At the DFT-PBEsol level, BaSr2CaO4 in Cmmm, no. 65 (under biaxial strain of -0.8% in the (001) plane) (remark: without LO-TO splitting) shows a top optical phonon of 432 cm-1.

According to DFT-PBEsol, HfTi2SiO8 in Cmm2, no. 35 (P = 3 GPa) (remark: without LO-TO splitting) has a top optical phonon of 840 cm-1.

According to DFT-HSE06, Co7Al in Fm-3m, no. 225 (remark: without LO-TO splitting) has a top optical phonon of 345 cm-1.

At the PET-OMat-S (machine-learned potential) level, CrAg3Te4 in P-43m, no. 215 (remark: without LO-TO splitting) shows a top optical phonon of 225 cm-1.

At the MACE-MPA-0 (machine-learned potential) level, fluorite-type PtIn2 (uniaxially strained by +2.25% along [110], zero transverse strain) (remark: without LO-TO splitting) shows a top optical phonon of 126 cm-1.

In the lab, Ga2O3 (monoclinic beta, C2/m) at ambient pressure shows a highest zone-centre phonon of 766.9 cm⁻¹ (single crystal, 293 K, polarized micro-Raman). At the DFT-r2SCAN level, Ga2O3 in R-3, no. 148 (P = 3 GPa) (remark: without LO-TO splitting) shows a top optical phonon of 706 cm-1.

At the PET-OMAD-S (machine-learned potential) level, CuAgZnGeS4 in I-4, no. 82 (remark: without LO-TO splitting) shows a top optical phonon of 357 cm-1.

At the DFT-r2SCAN level, SnGe2SiO8 in Immm, no. 71 (remark: without LO-TO splitting) shows a top optical phonon of 885 cm-1.